First-principles data

Hf2TiN2 (space group R-3m); PBEsol; volume per atom 12.8 Å³ per atom
SrH$_{4}$O$_{2}$Cl$_{2}$ (space group C2/m); vdW-DF-C09; volume per atom 15.7 Å³ per atom; vs experiment: SrH4O2Cl2 (C2/c): volume = 13.43 Å³/atom (300 K, diffraction)
BaMg$_{2}$P$_{2}$ (space group I4/mmm); LDA; volume per atom 22.6 Å³ per atom
GaSCl (space group R3m); r2SCAN+rVV10; volume per atom 23.2 Å³ per atom
In3Ga2As2Bi3 (space group R3m); r2SCAN; volume per atom 31.8 Å³ per atom
ordered Cd$_{0.75}$Zn$_{0.25}$Se (space group I$\bar{4}$2m); LDA; volume per atom 25.8 Å³ per atom
AuNi (space group Pm$\bar{3}$m); HSE06; volume per atom 13.9 Å³ per atom
RbPN$_{2}$ (space group Fd$\bar{3}$m); vdW-DF-cx; volume per atom 13.5 Å³ per atom
Be4CdTe5 (space group I-4m2), +0.8% uniaxial strain along [001]; PET-OMat-S (machine-learned potential); volume per atom 25.2 Å³ per atom
stannite copper zinc germanium sulfide; PBEsol; volume per atom 18.2 Å³ per atom
LuSF (space group P4/nmm); r2SCAN+D3(BJ)-ATM+SOC; volume per atom 15.2 Å³ per atom; vs experiment: LuSF (R-3m): volume = 18.72 Å³/atom (diffraction)
TiNi$_{3}$Pt (space group Cm); EAM (force field); volume per atom 12.6 Å³ per atom